Computed values

Within r2SCAN, cubic RbPbI$_3$ in Pm-3m, #221 is found to have an electron effective mass of 0.18 electron masses.

NiAl in R-3m, #166 ((0001) plane strained biaxially by +0.8%) was studied in PBEsol, where its computed band gap equals 0.00 eV. When unstrained NiAl (CsCl structure, Pm-3m) is measured, the band gap is 0 eV (metallic, no gap).

Tl$_2$Ba$_2$CuO$_6$ in I4/mmm, #139 (under uniaxial strain of +4.5% in the [110] direction, other dimensions fixed) was studied in PBE, where its mean distance to the nearest neighbour equals 2.153 Å, its shortest distance from Cu to its first shell of neighbours equals 1.997 Å and its longest distance from Cu to its first shell of neighbours equals 1.997 Å.

Within PBE, Nb$_3$Co$_3$GeSi$_2$ in P-62m, #189 is found to have a magnetic moment of 0.00 μB per atom.

KNaMg$_2$As$_2$ in P4mm, #99 (+3% (100) biaxial strain, out-of-plane dimension fixed) was studied in PBEsol, where its mean distance to the nearest neighbour equals 2.919 Å, its shortest distance from Mg to its first shell of neighbours equals 2.694 Å and its longest distance from Mg to its first shell of neighbours equals 2.757 Å.

Within PBEsol, orthorhombic InS (under 3 GPa) (remark: without LO-TO splitting) is found to have a highest zone-center phonon of 315 cm⁻¹. In the lab, InS (Pnnm) at ambient pressure shows a highest zone-centre phonon of 317.6 cm⁻¹ (single crystal, 300 K, Raman scattering).

IrPtSi$_2$ in Pmn2$_1$, #31 was studied in MACE-MPA-0 (machine-learned potential), where its bulk modulus equals 213 GPa.

Within PET-OMat-S (machine-learned potential), Nb$_4$CrC$_2$N$_3$ in P-6m2, #187 is found to have an elastic constant C44 of 192.7 GPa.

cubic CsPbBr$_3$ in Pm-3m, #221 (uniaxial [110] strain of -3%) was studied in PET-OMAD-S (machine-learned potential) (remark: without LO-TO splitting), where its highest zone-center phonon equals 103 cm⁻¹.

Within optB88-vdW, In$_4$GaAlN$_6$ in Cm, #8 (remark: doubtful: it includes the strain energy of another functional's geometry) is found to have a formation energy of -0.36 eV per atom.

Within PBEsol, cubic NbC is found to have a volume of 11.1 Å³ per atom. In experiments on it, the volume is 11.16 Å³/atom (diffraction).

TiCoSi$_4$ in F222, #22 (under 20 GPa) was studied in PBEsol, where its volume equals 11.5 Å³ per atom.

Mo$_3$WSi$_8$ in Immm, #71 ((010) plane strained biaxially by +1.5%) was studied in PBE, where its volume equals 14.0 Å³ per atom.

Within PBEsol, NaAuH$_2$O$_2$ in Pm, #6 (under 8 GPa) is found to have a density of states within about 0.2 eV of the Fermi level of 0.103 states/eV per atom.

AgBiO$_2$ in P4mm, #99 was studied in r2SCAN, where its formation energy equals -0.65 eV per atom.

Within PBE+D3(BJ), PbBi$_6$S$_{10}$ in R-3m, #166 is found to have a density of 6.820 g/cm³, a mean distance to the nearest neighbour of 2.796 Å, a lattice constant a of 4.029 Å, a lattice constant c of 92.56 Å and a mean distance from the S site to its first shell of neighbours of 2.863 Å.

ScAl$_3$N$_4$ in P3m1, #156 (under 16 GPa) was studied in TPSS, where its hole mass (harmonic mean over directions) equals 1.252 m_e.

AlB$_3$N$_4$ in Imm2, #44 (under 4.5 GPa) was studied in PBE+D3 (remark: doubtful), where its hole mass (harmonic mean over directions) equals 1.197 m_e.

CaZrO$_2$Se in P4/mmm, #123 was studied in SCAN, where its volume equals 18.4 Å³ per atom.

rock-salt KBr in Fm-3m (at 2 GPa) was studied in r2SCAN, where its hole mass (harmonic mean over directions) equals 1.227 m_e and its melting point equals 1264 K. When KBr (cubic, Fm-3m) at ambient pressure is measured, the melting point is 730 °C (single crystal).

ThTc$_2$Si$_2$ in I4/mmm, #139 (+1.6% (001) biaxial strain, out-of-plane dimension fixed) was studied in PBEsol (remark: doubtful), where its energy relative to the unstrained cell equals 9.239 meV/atom.

C in R-3m, #166 was studied in LDA (remark: doubtful: the cell is unstable against strain in DFT), where its elastic constant C11 equals 1056 GPa, its elastic constant C12 equals 199.1 GPa, its elastic constant C13 equals -3.17 GPa, its elastic constant C33 equals 26.07 GPa and its elastic constant C44 equals -15.10 GPa.

1T-PdSe$_2$ in P-3m1, #164 was studied in PET-OMat-S (machine-learned potential) (remark: doubtful: it includes the strain energy of another functional's geometry), where its energy relative to the Pbca structure equals -16.62 meV/atom.

Within SCAN, CoCu2Al3 in P4/mmm is found to have a magnetic moment of 0.12 μB per atom.